Na₂Ga₂OSe₃ in #5, -0.5% uniaxial strain along [010]
functional: PBEsol
remark: without LO-TO splitting
maximum zone-center phonon frequency (no LO-TO splitting): 602 1/cm

Cd2HgZnTe4 in P3m1
functional: Stillinger-Weber (force field)
remark: without LO-TO splitting
maximum zone-center phonon frequency (no LO-TO splitting): 262 1/cm

CdIn₂SiN₄ in #121, at 5 GPa
functional: r2SCAN
remark: without LO-TO splitting
maximum zone-center phonon frequency (no LO-TO splitting): 817 1/cm

SiP in #12, +3% uniaxial strain along [010], other dimensions held
functional: PET-MAD-S 1.6+D3(BJ) (machine-learned potential)
remark: without LO-TO splitting
maximum zone-center phonon frequency (no LO-TO splitting): 518 1/cm
measured: unstrained SiP (Cmc21): highest zone-centre phonon 554 cm⁻¹ (polarised Raman)

Ca₂N₂H in #15
functional: r2SCAN
remark: without LO-TO splitting
maximum zone-center phonon frequency (no LO-TO splitting): 1275 1/cm

Ga4N2PAs in Pmm2
functional: PBEsol
remark: without LO-TO splitting
maximum zone-center phonon frequency (no LO-TO splitting): 518 1/cm

rhombohedral ScCuO₂, +1% biaxial strain in the (11-20) plane
functional: rigid-ion Morse (force field)
remark: without LO-TO splitting
maximum zone-center phonon frequency (no LO-TO splitting): 786 1/cm

AgCu₅ in #123
functional: HSE06
remark: without LO-TO splitting
maximum zone-center phonon frequency (no LO-TO splitting): 224 1/cm